Experimentally, SmScO3 (Pnma) has a static permittivity of 24 (capacitance at room temperature). SmScO3 (space group Pnma) was studied in r²SCANh, where its ε_s equals 22.8. In the lab, ZnGa2O4 (Fd-3m) shows a static permittivity of 10.5 (microwave Hakki-Coleman resonator). Within B3LYP, spinel ZnGa2O4 (space group Fd-3m) is found to have an ε_s of 11.1. Within r²SCAN+D4, chalcopyrite As2SiZn is found to have an ε_s of 12.5. Experimentally, NiO (Fm-3m) has a static permittivity of 11.9 (single crystal, 298 K, dielectric measurement). cubic NiO was studied in hybrid DFT (HSE06), where its ε_s equals 12.2. Measurements on Al2BeO4 (Pnma) find a static permittivity of 8.93 (chrysoberyl). Within BLYP, olivine-type Al2BeO4 is found to have an ε_s of 10.0. Experimentally, ZnTe (F-43m) has a static permittivity of 10 (298 K, unclamped). ZnTe (space group F-43m) was studied in revPBE+D3, where its ε_s equals 10.9. In experiments on BrIn (Cmcm), the static permittivity is 34.7. Within r²SCAN+D3, BrIn (space group Cmcm) is found to have an ε_s of 49.0. In the lab, GaLiO2 (Pna21) shows a static permittivity of 8.5 (for longitudinal-wave transducer element). beta-GaLiO2 was studied in r²SCAN+D4, where its ε_s equals 6.5. Within BLYP, β-CdP2 (space group P43212) is found to have an ε_s of 12.8. Experimentally, AlO3Pr (R-3c) has a static permittivity of 25. Within BLYP, AlO3Pr (space group R-3c) is found to have an ε_s of 29.5. O5PTiTl (space group Pna2_1) was studied in PBE0, where its ε_s equals 21.9. Experiment gives K2Mo3O10 (C2/c) a static permittivity of 5.6 (ceramic, microwave frequency, sintered at 520 °C). Within BLYP, K2Mo3O10 (space group C2/c) is found to have an ε_s of 9.8.